DFT results

Formula, Symmetry, Case, Method, Remark, Result, observed
double hexagonal close-packed magnesium metal, -, initial space group P63/mmc, EAM (force field), -, c44 14.37 GPa; Poisson's ratio from the Hill-averaged bulk and shear moduli 0.287; isotropic aggregate VP 5.915 km/s; transverse acoustic velocity vT in polycrystalline form 3.234 km/s; elastic Debye temperature θD 379.1 K, "Mg (hcp (A3), P63/mmc): Poisson's ratio 0.277; Mg (hexagonal, P63/mmc): Debye temperature 318 K; Mg (phase not stated): longitudinal speed of sound 5.77 km/s (bulk (plate) velocity), transverse speed of sound 3.05 km/s (polycrystal, drawn and annealed)"
L10 TiRh, -, (001)-plane biaxial strain: +1.2%, PW91, -, calculated bandgap energy 0.00 eV, "unstrained TiRh (phase not stated): band gap 0 eV (a metal, no gap)"
AgAl, P-6m2, "+2.4% uniaxial strain along [0001], other dimensions held", DFT-LDA, -, density of electronic states g(E) within roughly 0.2 eV on either side of the Fermi level 0.281 states/eV per atom; avg. Fermi velocity vF 9.667 10⁵ m/s, -
Pd3Pt3GeSi2, P-6, -, MACE-MPA-0 (machine-learned potential), -, arithmetic mean of the Voigt and Reuss shear moduli 45.37 GPa; VRH-averaged elastic modulus E 125.8 GPa; c11 250.8 GPa; c12 170.2 GPa; c13 156.1 GPa; c33 206.8 GPa, -
Pb2SSe, P4/nmm, -1.6% uniaxial strain along [001], CHGNet 0.3.0 (machine-learned potential), -, cell volume per atom 28.8 Å³/atom, -
Ca2TiMnO6, P4/mmm, -, PET-OMat-S (machine-learned potential), -, cell volume per atom 11.3 Å³/atom, -
ScCl3, R-3, -, PBE+D3(BJ), doubtful, c-axis lattice parameter 17.71 Å, "a = 6.384, c = 17.78 Å (BiI3 type)"
Nb3ZrO8, I-42m, -, DFT (PBEsol), doubtful: the cell's symmetry or starting geometry may have kept it from a lower structure, average nearest-neighbor distance ⟨dNN⟩ 2.013 Å; shortest bond length from Nb to its first coordination sphere 1.945 Å; longest Nb–X distance (X = first-shell neighbor) 2.044 Å, -
selenium, C2/m, under 2 GPa, r2SCAN meta-GGA, doubtful, density of electronic states g(E) within roughly 0.2 eV on either side of the Fermi level 0.118 states/eV per atom, -
AgLiTa2O6, Cmmm, under 3 GPa, DFT (PBE), -, cell volume per atom 11.9 Å³/atom, -
In4TeSe2S, P3m1, -, DFT-LDA, doubtful: it includes the strain energy of another functional's geometry, formation energy from the elements -0.46 eV/atom, -
Ir2Cu, I4/mcm, -, DFT (PBEsol), -, cell volume per atom 13.5 Å³/atom, -
spinel GeFe2O4, -, (110)-plane biaxial strain: +1.2%, DFT (PBEsol), -, density of electronic states g(E) within roughly 0.4 eV on either side of the Fermi level 0.464 states/eV per atom; degree of spin polarisation around EF -98.85 %; maximum spin magnetic moment on a single atom 3.577 μB; E_strain 1.903 meV per atom; direction-averaged in-plane stress σip (positive for tension) 2.747 GPa, "unstrained GeFe2O4 (Fd-3m): ordered moment 4.05 μB (for Fe, 1.8 K, neutron powder diffraction)"
silver indium telluride, R-3m, -, r2SCAN meta-GGA, -, density 7.289 g cm⁻³; average nearest-neighbor distance ⟨dNN⟩ 3.000 Å; cell length a 4.255 Å; c-axis lattice parameter 20.83 Å; shortest interatomic distance involving Ag 2.992 Å, "AgInTe2 (chalcopyrite, I-42d): density 6.12 g/cm³ (X-ray)"
W2Se3S, Cm, -3% biaxial strain in the (100) plane, PBE+D3(BJ), -, longest Se–X distance (X = first-shell neighbor) 2.525 Å; strain component in the direction normal to (100) 1.716 %, -
rhombohedral Al4C3, R-3m, +1.5% biaxial strain in the (0001) plane, PET-MAD-S 1.6+D3(BJ) (machine-learned potential), -, E_strain 6.320 meV per atom; direction-averaged in-plane stress σip (positive for tension) 5.767 GPa, -
FeOCl-type titanium nitride bromide, -, -, HSEsol, -, calculated minimum direct energy gap 1.480 eV, -
MgHgTe2, Imma, -, DFT-LDA, doubtful: it includes the strain energy of another functional's geometry, formation energy from the elements -0.39 eV/atom, -
Th2SbN2, I4/mmm, -, r2SCAN meta-GGA, -, softest optical mode frequency at q = 0 (negative if unstable) 62.13 cm⁻¹, -
HfV3Si3Ge, Pm, -, PET-OMat-S (machine-learned potential), -, cell volume per atom 14.6 Å³/atom, -
SnZnSSe, R3m, -, DFT (PBE), -, calculated minimum direct energy gap 1.019 eV, -
ScMn3ZnO8, P63mc, -, PBE+U, -, net spin moment 0.77 μB/atom, -
Hf2W2AlC3, P-3m1, "+3% (0001) biaxial strain, out-of-plane dimension fixed", DFT (PBE), -, density of electronic states g(E) within roughly 0.4 eV on either side of the Fermi level 0.346 states/eV per atom; E_strain 35.49 meV per atom; direction-averaged in-plane stress σip (positive for tension) 13.25 GPa, -
CsCl-type BeCo, -, -, DFT (PBEsol), doubtful, degree of spin polarisation around EF -44.02 %, -
PZT 50/50, Imm2, -, PBEsol+U, -, calculated minimum direct energy gap 2.748 eV, -
SiSn, Fm-3m, -, DFT (PBEsol), doubtful: it includes the strain energy of another functional's geometry, formation energy from the elements 0.28 eV/atom, -
HfZr2TiN4, Pmm2, -0.75% uniaxial strain along [100], DFT (PBE), -, cell volume per atom 11.4 Å³/atom, -
MgZn2O3, P3m1, "+1.5% (0001) biaxial strain, out-of-plane dimension fixed", DFT (PBE), -, softest optical mode frequency at q = 0 (negative if unstable) 79.94 cm⁻¹, -
C5Si, P3m1, (0001)-plane biaxial strain: -1.5%, r2SCAN meta-GGA, -, me* 0.41 m_0, -
HfZrN2, R-3m, (0001)-plane biaxial strain: -0.75%, PW91, -, cell volume per atom 11.9 Å³/atom, -
Al3P2As, C222, +2.4% biaxial strain in the (001) plane, DFT (PBEsol), -, cell volume per atom 21.7 Å³/atom, -
RbAgO, I4/mmm, -, PBE+D3(BJ), doubtful, reciprocal of the direction-averaged inverse hole effective mass 3.828 m_0, -